First-principles data

formula	symmetry	system	method	remark	mean atomic volume [Å³ per atom]	experimental value
sodium barium arsenide (NaBaAs)	F-43m, #216	-	r²SCAN	-	34.9	-
TiTaCu	P4/nmm	at 9 GPa	SevenNet-l3i5 (machine-learned potential)	-	15.1	-
Mg4Te3Se	Pmm2	-	r²SCAN	-	31.8	-
CaMn2As2	P-3m1	+2% biaxial strain in the (0001) plane	PBEsol	not the ground state	18.6	-
BaAg2Si2	I4/mmm	-1% biaxial strain in the (110) plane	PBEsol	-	20.6	-
lithium silver selenide (LiAgSe)	Pmn21, #31	-	PBEsol	-	19.4	-
zirconium molybdenum carbide (ZrMoC2)	P63/mmc, #194	-	HSE12+SOC	-	11.2	-
InAlS3	C2/m	-	HSE06+D3(BJ)	-	22.2	-
BaSrTiTe2Se2	P21	-	PET-OMat-S (machine-learned potential)	-	35.2	-
Ge6SSe3Te2	Pmm2, #25	-	r²SCAN	-	24.6	-
Hf3Si2	P4/mbm	-2% biaxial strain in the (110) plane	HSE03	-	17.6	-
γ''-NbNi3	I4/mmm	+1% uniaxial strain along [110]	vdW-DF-cx	-	12.0	unstrained NbNi3 (I4/mmm): volume 12.14 Å³/atom (diffraction)
Hf-Pt-Ga compound HfPt2Ga	P63/mmc, #194	-	PET-OMAD-S (machine-learned potential)	-	16.8	-
Ga3Hg3Te2SeI3	P31m, #157	-	LDA	-	30.8	-
Ti-Ru-Cu compound Ti4Ru3Cu	Pmmm, #47	-	r2SCAN+D3(BJ)-ATM+SOC	-	14.3	-
AgPt3Cu2Al2	Fmmm	-	r²SCAN	-	14.0	-
AlInBP3	Cm, #8	-	r²SCAN	-	18.7	-
hafnium titanium selenide (HfTiSe4)	Pmn21, #31	-	PBEsol	-	23.6	-
Ca2BaSeO6	R-3, #148	+2% equibiaxial strain in (0001)	r²SCAN	-	14.7	-
hafnium nitride (Hf3N)	R-3c, #167	-	r2SCAN+SOC	-	17.3	-
CdV2O6	Amm2	-	r²SCAN	-	17.1	CdV2O6 (C2/m): volume 12.01 Å³/atom (diffraction)
Ta2GeC	P63/mmc, #194	-	WC	-	14.1	-
lithium zinc phosphide (LiZnP)	Cmc21, #36	-	PBEsol	-	14.7	LiZnP (F-43m): volume 16.08 Å³/atom (diffraction)
Ca3CdO4	Pmmm	-1.5% biaxial strain in the (001) plane	r2SCAN+D3(BJ)-ATM	-	13.2	-
rhombohedral aluminium carbide	R-3m, #166	uniaxial strain ε = +1.2% along [11-20]	r²SCAN	-	11.5	unstrained Al4C3 (R-3m): volume 11.42 Å³/atom (diffraction)
Zn3CdTe2Se2	Amm2, #38	-	Stillinger-Weber (force field)	-	26.7	-
Ga4AlN4As	I-4m2	-	rev-vdW-DF2	-	13.3	-
Ga3BP3As	Amm2, #38	-	rev-vdW-DF2	-	18.8	-
Ti2Mn2Ru	R-3m	-	SCAN+rVV10	doubtful	14.4	-
Al2BaSiSe6	P1, #1	-1.2% equibiaxial strain in (010)	r²SCAN	-	26.4	-
TiCuAl6	P4/mmm	-	EAM (force field)	-	16.3	-
BiAuOS	Cmme, #67	-	PBEsol	-	18.0	-